Ni₂Si (Pmmn, No. 59)
functional: r2SCAN+rVV10
average volume per atom: 10.7 Å^3/atom
measured: Ni2Si (P63/mmc): volume 10.22 Å³/atom (diffraction)

Fe (R3̄m, No. 166), (0001) face, 19.3 Å thin film
functional: LDA
work function Φ: 5.52 eV
measured: Fe (phase not stated): work function 4.68 eV (one particular crystal face)

Ge11Si (P1), neutral Si-on-Ge antisite (site 2 of 6), 36-atom cell, Ge-rich
functional: PBEsol
ΔEf: -0.03 eV

BaLaCuS₃ (Pnma, No. 62), Cd_Cu center, 1/8 substitution
functional: r2SCAN
energy of substitution: 1.08 eV